Simulation summary

GGA-PBEsol predicts that MgZnTe2 (P3m1) (biaxially strained by +4.5% in the (11-20) plane) has a calculated band gap of 0.84 eV.
GGA-PBEsol predicts that LaAu (Cmcm) (biaxially strained by +1% in the (001) plane) has a calculated band gap of 0.00 eV.
r2SCAN meta-GGA gives 2H-LiNbS2 (P63/mmc) (-2.4% uniaxial strain along [11-20]) a calculated band gap of 0.86 eV.
LDA+U gives BiRuO3 (R3m) (lattice fixed to that of BiAlO3) a calculated band gap of 0.00 eV.
GGA-PBE predicts that TiSnTe4 (P2/m) has a calculated band gap of 0.00 eV.
GGA-PBE predicts that Ta2O5 (C2/m) has a calculated band gap of 3.25 eV. Experiment gives Ta2O5 (phase not stated) a band gap of 4.2 eV (300 K).
GGA-PBE predicts that Hf2GeSiO8 (I-4m2) (lattice fixed to that of Hf2SnSiO8) has a calculated band gap of 3.86 eV.
GGA-PBE predicts that PbHgS2 (P3m1) has a calculated band gap of 0.61 eV.
GGA-PBEsol predicts that cubic SrTiO3 has a calculated band gap of 1.81 eV. In the lab, SrTiO3 (Pm-3m) shows a band gap of 3.2 eV (bulk).
HSE06 hybrid DFT predicts that wurtzite InN (P63mc) has a calculated band gap of 0.72 eV. As measured, it has a band gap of 0.7 eV (approximate).
rSCAN predicts that Hf3NbC4 (R-3m) has a calculated band gap of 0.00 eV.
GGA-PBEsol gives TaNb2C3 (P2/m) (lattice fixed to that of TaNb2N3) a calculated band gap of 0.00 eV.
GGA-PBEsol gives Zn2InGaO5 (P63/mmc) (biaxially strained by -1.5% in the (0001) plane) a calculated band gap of 1.18 eV. When unstrained Zn2InGaO5 (P63/mmc) is measured, the band gap is 3.23 eV (powder, optical gap).
GW (G0W0 from PBE) gives HfGeO4 (Cmmm) (+1.8% shear strain between [001] and [100]) a calculated band gap of 3.27 eV.
GGA-PBEsol predicts that InBAsSb (Pmm2) (biaxially strained by -1% in the (001) plane) has a calculated band gap of 0.00 eV.
GW (G0W0 from PBE) gives Al3PAs2 (P3m1) a calculated band gap of 2.02 eV.
HSE06 hybrid DFT gives Cs2TiCl6 (Fm-3m) a calculated band gap of 3.62 eV. Experimentally, Cs2TiCl6 (Fm-3m) has an optical gap of 2.54 eV (film, optical absorption onset).
revPBE predicts that a sheet of HfTiSe4 has a calculated band gap of 0.00 eV.
r2SCANh predicts that NaSbF6 (Fm-3m) has a calculated band gap of 6.96 eV.
GGA-PBE gives In2GaAlS6 (Cm) a calculated band gap of 1.11 eV.
PW91 predicts that bcc Fe (Im-3m) has a calculated band gap of 0.00 eV. In experiments on it, the band gap is 0 eV (a metal, no gap).
GGA-PBE predicts that LaAlTa2O8 (C2) has a calculated band gap of 3.45 eV.
PBE0@PBE gives Ga5AlN6 (P3m1) a calculated band gap of 4.14 eV.
HSE03 predicts that a sheet of HfZrSn2Se8 (-2.4% uniaxial strain in its plane, at right angles to a shortest lattice vector) (remark: doubtful: the step to a band edge, which was taken from another method's bands, may not hold here) has a calculated band gap of 0.00 eV.